Calculated properties

| compound | symmetry | method | V/N [Å³ per atom] | experiment |
|---|---|---|---|---|
| MgSb4Te7 | P-3m1 | r2SCAN+rVV10 | 31.8 | - |
| ScTeO3F | Pnna, orthorhombic | DFT-r2SCAN | 14.8 | volume 14.60 Å³/atom (293 K, diffraction) |
| Sr2As | I4/mmm | r2SCAN+rVV10 | 32.3 | - |
| Cu2AgSbTe4 | I-42m, tetragonal | r2SCAN+rVV10 | 29.0 | - |
| ilmenite-type BiNaO3 | - | DFT-r2SCAN | 14.3 | volume 14.30 Å³/atom (diffraction) |
| BaBr2·2H2O | C2/c, monoclinic | DFT-r2SCAN | 16.1 | - |
| brucite Mg(OH)2 | P-3m1 | r2SCAN+rVV10 | 7.8 | volume 8.20 Å³/atom (diffraction) |
| cubic Na3SbSe4 | I-43m | r2SCAN+rVV10 | 25.6 | volume 26.38 Å³/atom (diffraction) |
| CdV2P4O14 | P-1, triclinic | r2SCAN+U | 11.9 | volume 11.79 Å³/atom (diffraction) |
| ordered YAgSe0.5S1.5 | Cm, monoclinic | DFT-r2SCAN | 22.6 | - |
| ordered Mg0.5Cd0.25Zn0.25O | I-42m, tetragonal | DFT-r2SCAN | 12.8 | - |
| PtK2I4Cl2 | C2/m, monoclinic | r2SCAN+rVV10 | 33.3 | - |
| TiInCoS3 | P21/m, monoclinic | r2SCAN+rVV10 | 19.8 | - |
| K3Y(BO3)2 | Pnnm | DFT-r2SCAN | 14.7 | - |
| FeCuP2O7 | P1, triclinic | r2SCAN+U | 11.0 | - |
| Ho2CdS4 | Fd-3m | r2SCAN+rVV10 | 24.7 | - |
| In2BiSe4 | Imma, orthorhombic | r2SCAN+rVV10 | 29.2 | - |
| AgBO2 | I-42d, tetragonal | DFT-r2SCAN | 9.2 | - |
| Y3Pd20P6 | Fm-3m | DFT-r2SCAN | 15.6 | - |
| ScSe2 | C2/m, monoclinic | DFT-r2SCAN | 24.5 | - |
| CrNa2O4 | Cmcm, orthorhombic | DFT-r2SCAN | 13.5 | volume 13.84 Å³/atom (diffraction) |
| ZnSr2AsN | P21/m, monoclinic | DFT-r2SCAN | 22.6 | - |
| TaBa3NaS6 | R-3c, rhombohedral | r2SCAN+rVV10 | 26.1 | - |
| Be2SnSiP4 | I-4 | DFT-r2SCAN | 18.2 | - |
| AuNa2KO2 | Pnnm, orthorhombic | DFT-r2SCAN | 17.9 | volume 18.71 Å³/atom (diffraction) |
| Ba5P2OS | Cmc21, orthorhombic | r2SCAN+rVV10 | 31.2 | - |
| NbMg2N3 | C2/c, monoclinic | DFT-r2SCAN | 12.3 | - |
| Cu2Ga2Te3Se | C2 | r2SCAN+rVV10 | 25.5 | - |
| RbNdSe2 | R-3m | r2SCAN+rVV10 | 32.2 | volume 31.93 Å³/atom (153 K, diffraction) |
| WZn2MgN4 | I-42m, tetragonal | DFT-r2SCAN | 12.4 | - |
| YF3 | Pm-3m, cubic | DFT-r2SCAN | 20.6 | YF3 (Pnma): volume 11.96 Å³/atom (diffraction) |
| SrHfO3 | R-3c | DFT-r2SCAN | 13.7 | - |